First-principles data

HISS gives Al5C3N in P63mc (-1% [11-20] uniaxial strain) a computed energy band gap of 1.95 eV. Measurements on unstrained Al5C3N (alloy, P63/mmc) find a band gap of 2.2 eV.
r2SCAN predicts that TiSiO4 in P63mc has a computed energy band gap of 4.55 eV.
TASK gives KRbO in P4/nmm a computed energy band gap of 4.09 eV.
LDA gives LuAlTa2O8 in Cmmm a computed energy band gap of 2.44 eV.
B3LYP predicts that CdSc2O4 in P-42m has a computed energy band gap of 4.45 eV.
DD-r2SCANH+SOC predicts that Rb2K2Sr3CaSb4 in Fmm2 has a computed energy band gap of 2.40 eV.
M05 predicts that alpha-quartz GeO2 in P3121 (+2.25% shear strain between [1-100] and [11-20]) has a computed energy band gap of 6.52 eV. When unstrained GeO2 (hexagonal, quartz type, P3121) is measured, the band gap is 6.6 eV.
HSE06+D3 gives AlBr2 in C2/m (lattice parameters set to GaBr2 values) a computed energy band gap of 3.67 eV.
HSE06 predicts that Cs3PS3 in R3m has a computed energy band gap of 3.32 eV.
r2SCAN+SOC predicts that ReRh2 in Cmcm has a computed energy band gap of 0.00 eV.
MS2 predicts that cubic Laves phase ZrCo2 (-1.6% [001] uniaxial strain) has a computed energy band gap of 0.00 eV.
LDA gives CaZn2SeO6 in R3 a computed energy band gap of 1.73 eV.
LDA gives AlB2-type calcium disilicide (at 5 GPa) a computed energy band gap of 0.00 eV. As measured, CaSi2 (3-layer polytype, R-3m) at ambient pressure has a band gap of 0 eV (metallic, no gap).
r2SCAN predicts that SiO2 in P21 has a computed energy band gap of 6.33 eV. Experiment gives SiO2 (amorphous, fused silica) a band gap of 9.0 eV (298 K).
PBEsol+DMFT gives MnW3V8 in P-4m2 a computed energy band gap of 0.00 eV.
r2SCAN+rVV10 predicts that Pd4Si in Cmmm has a computed energy band gap of 0.00 eV.
HSE06 gives RbCd4P2As in R-3m (+0.5% biaxial strain in the (0001) plane) a computed energy band gap of 0.53 eV.
HSE06 gives Na2Pt in Fm-3m a computed energy band gap of 1.05 eV.
PBEsol+DMFT predicts that Ca2PtFeN in P4/mmm has a computed energy band gap of 0.00 eV.
HLE16 predicts that Ge2As2Te5 in P-3m1 (-1.6% biaxial strain parallel to (10-10)) has a computed energy band gap of 0.29 eV.
optB86b-vdW gives IrRh2Te3S6 in C2/m a computed energy band gap of 0.00 eV.
PBEsol predicts that KBa2AsO5 in Immm has a computed energy band gap of 2.20 eV.
HISS gives LiPbCl3 in Pm a computed energy band gap of 5.03 eV.
r2SCAN0 gives In4GaSb5 in I-4 a computed energy band gap of 1.27 eV. Experiment gives Ga0.2In0.8Sb (alloy, F-43m) a band gap of 0.23 eV (polycrystal, 300 K, electrical and optical).
LDA gives ZrNi2As2 in I4/mmm a computed energy band gap of 0.00 eV.
PBEsol gives ScAu4In in Cmmm (lattice parameters set to YAu4In values) a computed energy band gap of 0.00 eV.
r2SCANh gives Al3NP2 in P-4m2 a computed energy band gap of 1.26 eV.
sX-LDA predicts that CaSn4Se3S2 in Cm has a computed energy band gap of 0.53 eV.
r2SCAN predicts that Hf2ZrNbN4 in P4mm has a computed energy band gap of 0.00 eV.
HSE06 predicts that Ba2NF in R-3m has a computed energy band gap of 1.93 eV.
r2SCAN+SOC predicts that LaPd2Au4 in I4/mmm has a computed energy band gap of 0.00 eV.
HSE06 gives Hf2SnS6 in P-3m1 a computed energy band gap of 1.88 eV.